Task: estimate the PBE result for Hg₃S₄Zn in #8 (on the lattice of ZnCd3S4).
Answer: calculated energy gap 0.0 eV

Task: estimate the r2SCAN0 result for HgSe₂Zn in #156.
Answer: calculated energy gap 1.6 eV

Q: What does HSE06 give for BiNa₂O₁₂SbSr₆ in #148?
A: The calculated energy gap is 3.5 eV.

Q: What does LDA+SOC give for MoSSe in #186?
A: The calculated energy gap is 0.6 eV.
Experimentally, MoSSe (P3m1) has an optical gap of 1.68 eV (film, 1 layer, photoluminescence).

Task: estimate the HSE06@PBE result for CdIn₂Te₄ in #1.
Answer: calculated energy gap 1.1 eV
Experimentally, CdIn2Te4 (I-4) has a band gap of 1.27 eV (optical absorption).

Q: What does r2SCAN+D3(BJ) give for Al₄As₅Ga in #44 (+0.5% uniaxial strain along [001])?
A: The calculated energy gap is 1.8 eV.

Q: What does HSE06 give for Si₅Sn in #12?
A: The calculated energy gap is 0.6 eV.

Q: What does PBE+D3(BJ) give for CdISbSn in #59 (at 0.5 GPa)?
A: The calculated energy gap is 0.0 eV.

Task: estimate the LDA result for AgAu₃C₈ in #38.
Answer: calculated energy gap 0.0 eV

Task: estimate the PBE result for InAlN2 in I-42d.
Answer: calculated energy gap 1.3 eV
As measured, Al0.5In0.5N (alloy, wurtzite, P63mc) has an optical gap of 2.56 eV (film, sputtered on sapphire, degenerate n-type 10^20-10^21 cm-3, Burstein-Moss shifted).

Task: estimate the WC result for O₅TiW in #9.
Answer: calculated energy gap 2.1 eV

Q: What does HSE06@PBE give for wurtzite AlSb in P63mc (-1.5% uniaxial strain along [0001])?
A: The calculated energy gap is 1.5 eV.
When unstrained AlSb (phase not stated) is measured, the band gap is 1.6 eV (indirect, conduction minimum at X).

Q: What does PBE give for AuBiCuSn in #10 (+1.6% uniaxial strain along [010])?
A: The calculated energy gap is 0.0 eV.

Task: estimate the HSE06 result for NbO₁₀TaV₂ in #6 (-2.4% biaxial strain in the (100) plane).
Answer: calculated energy gap 3.3 eV

Task: estimate the r2SCAN result for Ca₃O₇Ru₂ in #139.
Answer: calculated energy gap 0.0 eV

Task: estimate the GW (G0W0 from PBE) result for CdZnS2 in P3m1.
Answer: calculated energy gap 2.4 eV